First-principles data

crystal, space group, system, method, result, lab value
pyrochlore cadmium pyrotantalate, -, -, HSE06, theoretical smallest direct gap 4.11 eV; theoretical energy gap including spin-orbit interaction 3.64 eV; crystal density 8.27 g/cm3; energy relative to the most stable decomposition products -24 meV per atom, band gap = 3.35 eV
MnZrSi, Pnma, -, r2SCAN, shear elastic modulus 99 GPa; Young's modulus E 236 GPa, -
Ta3Te2, I4/mmm, -, r2SCAN+D4, magnetic moment per atom 0.00 μB per atom, -
HgEu3O, Pm-3m, -, r2SCAN, crystal density 8.91 g/cm3; energy relative to the most stable decomposition products 18 meV per atom; cohesive energy (E_coh) 3.42 eV atom⁻¹; total density of states (TDOS) at EF 1.24 per eV per atom, -
RuLa4, I41/amd, -, PBEsol, formation enthalpy -0.16 eV atom⁻¹, -
V6BaO11, Cmcm, -, r2SCAN+U, formation enthalpy -2.64 eV atom⁻¹, -
Hg3Ca, P63/mmc, -, r2SCAN+rVV10, elongation ratio of the Wulff shape 1.04; particle flatness (Wulff model) 1; area fraction of the dominant facet family in the Wulff shape 26 %; average surface energy of the equilibrium crystal shape 0.74 J m-2; formation energy E_f of 5 nm NPs -0.320 eV atom⁻¹; Wulff shape sphericity Ψ 0.97, -
SrSI, C2/m, -, r2SCAN+rVV10, magnetic moment per atom 0.00 μB per atom, -
manganese titanate (MnTiO3), R3c, -, r2SCAN+U+rVV10, incompressibility 180 GPa, "bulk modulus = 179 GPa (powder, 300 K, X-ray diffraction in a diamond anvil cell)"
InSbS2, P21/m, -, a fit to the RPA's screening (on r2SCAN's bands), inverse screening length μ 1.21 Å⁻¹, -
MnMgGeO4, P4122, -, r2SCAN+U, crystal density 4.76 g/cm3; energy relative to the most stable decomposition products -6 meV per atom, -
Ti2NdLiO6, Pmc21, -, "the study of doping limits (r2SCAN, against HSE06's band edges)", n-type doping limit below the conduction band minimum 0.36 eV; VBM-referenced Fermi energy at the hole-doping limit 2.31 eV, -
TiHf7Sr8N16, C2/m, (12-1) face, r2SCAN, specific surface energy 0.76 J m-2, -
orthorhombic calcium metaplumbate, -, -, HSE06, theoretical smallest direct gap 1.76 eV; crystal density 7.24 g/cm3; energy relative to the most stable decomposition products 26 meV per atom, -
Hf4NiGa, P4/mcc, "(332) surface, no spin", PBEsol, work function φ 4.11 eV, -
Ir2Th, Fd-3m, (100) face, the study of adsorption in BEEF-vdW (on RPBE's structures), standard deviation of the oxygen adsorption energy over the BEEF-vdW ensemble 0.53 eV; Bayesian error estimate for the CO adsorption energy (BEEF-vdW) 0.19 eV; Bayesian error estimate (BEEF-vdW) for the difference in oxygen and CO adsorption energies 0.49 eV, -
CaIn, I4/mmm, -, r2SCAN, crystal density 4.57 g/cm3; energy relative to the most stable decomposition products -46 meV per atom; cohesive energy (E_coh) 2.83 eV atom⁻¹; total density of states (TDOS) at EF 0.40 per eV per atom, -
CaNi3Ga2, P6/mmm, -, r2SCAN+rVV10, volume per atom 14.6 Å^3/atom, -
MoGa2O6, P42/mnm, -, "an optimally tuned hybrid (PBE-based, with a spin-orbit correction)", "theoretical Eg,dir − Eg,fund (OT hybrid functional) 0.00 eV", -
Ti4PbC3, P63/mmc, -, r2SCAN, magnetic moment per atom 0.00 μB per atom, -
Rh48W23Ge, Pm, -, r2SCAN, shear elastic modulus 142 GPa; Young's modulus E 370 GPa, -
Ba3LaIn4, P4/mmm, (103) surface, r2SCAN, specific surface energy 0.60 J m-2, -
TiSc2N, Immm, -, "r2SCAN, for its lowest face", γs 1.27 J m-2; electron work function 3.17 eV, -
Zr2HfN4, Cmcm, native nitrogen interstitial (N_i), r2SCAN, E_bind (single N interstitial) -2.10 eV; partial atomic volume of a single added N atom 13.6 Å3; change in total magnetization of the cell upon insertion of one N atom 1 μB, -